Calculated properties

[PBE0] NaBH4 in P42/nmc: calculated Eg^dir = 8.41 eV
[r²SCAN+rVV10] Ba₃Se₇Th in Imm2: calculated Eg^dir = 1.19 eV
[revPBE] FeSiO3 in Pbca: calculated Eg^dir = 0.76 eV
[B3LYP] dineodymium tritelluride in Pnma (remark: 4f levels left out): calculated Eg^dir = 1.13 eV; vs experiment: Nd2Te3 (Th3P4 type, I-43d): band gap 0.6 eV
[HSE06+D3] Pb2NbO2(SeO3)2Cl in P21: calculated Eg^dir = 3.76 eV
[r²SCANh] Na2Ti6O13 in C2/m, on the r2SCAN structure: calculated Eg^dir = 4.34 eV; vs experiment: band gap 3.5 eV (powder)
[SCAN] wurtzite cuprous hydride: calculated Eg^dir = 1.64 eV
[CAM-B3LYP] Li(H2SeO3)(HSeO3) in Pc, on the r2SCAN structure: calculated Eg^dir = 9.14 eV; vs experiment: optical gap 4.9 eV (single crystal, 293 K, optical absorption edge)
[PBE0] ZnS2 in Pa-3: calculated Eg^dir = 3.65 eV
[r²SCAN+rVV10] copper(II) metaarsenite in P4₂/mbc: calculated Eg^dir = 1.74 eV
[AM05] Cs3Nb2AsSe11 in Cc: calculated Eg^dir = 1.25 eV
[r²SCAN+rVV10] lithium azide in C2/m: calculated Eg^dir = 4.60 eV
[DD-r²SCANH] praseodymium scandium oxide in Pnma, geometry optimized with r2SCAN (remark: 4f levels left out): calculated Eg^dir = 6.94 eV; vs experiment: band gap 4.74 eV
[DD-r²SCANH with spin-orbit coupling] sulvanite Cu₃S₄V in P4̄3m, geometry optimized with r2SCAN: calculated Eg^dir = 2.51 eV
[revPBE] alamosite (lead(II) metasilicate): calculated Eg^dir = 3.35 eV
[r²SCANh] CsCl-type caesium auride in Pm3̄m, geometry optimized with r2SCAN: calculated Eg^dir = 2.19 eV
[LC-ωPBE] Ga₂GeS₆Sn in Fdd2, geometry from r2SCAN plus rVV10 nonlocal correlation: calculated Eg^dir = 6.95 eV
[G0W0 from PBE] CsIO3 in R3m, on the r2SCAN structure: calculated Eg^dir = 5.23 eV; vs experiment: band gap 4.2 eV (powder)
[PBE0] Cs₂Se₈Sn₃Zn in P2₁2₁2₁, geometry from r2SCAN plus rVV10 nonlocal correlation (remark: it relaxed far from the starting structure): calculated Eg^dir = 2.67 eV; vs experiment: band gap 2.12 eV (orthorhombic)
[r²SCANh] Zn2In2S5 in R3m, on the r2SCAN+rVV10 structure: calculated Eg^dir = 0.88 eV; vs experiment: band gap 2.62 eV (IIIa, 300 K, direct, E perpendicular to c, reflection)
[B3LYP] Ruddlesden–Popper O₇Sr₃Ti₂ in I4/mmm: calculated Eg^dir = 4.01 eV
[LC-ωPBE] F₂S₃SnSr₂ in Pnma, geometry optimized with r2SCAN: calculated Eg^dir = 8.30 eV
[HSE06+D3] PbF2 in Fm-3m: calculated Eg^dir = 5.85 eV; vs experiment: band gap 5.84 eV (298 K, reflectance)
[PBE0] chalcopyrite zinc germanium diphosphide, geometry optimized with r2SCAN: calculated Eg^dir = 2.69 eV; vs experiment: smallest direct gap 2.37 eV (chalcopyrite, 300 K, A transition, pseudodirect material)